rock-salt VN [Fm-3m] | r2SCAN meta-GGA | volume per atom 9 Å3/atom [measured: volume = 8.79 Å³/atom (diffraction)]
orthorhombic tridymite (SiO₂) [C222₁] | PBE0@PBE | calculated E_g 8.3 eV [measured: SiO2 (amorphous, fused silica): band gap = 9.0 eV (298 K)]
NbHf₄N₅ [R3̄m], constrained to the Ti₄NbN₅ lattice | r2SCAN meta-GGA | calculated E_g 0.0 eV
MoHfSeTe₃ [P3m1], (0001) in-plane biaxial strain of -1% | DFT (PBE) | calculated E_g 0.0 eV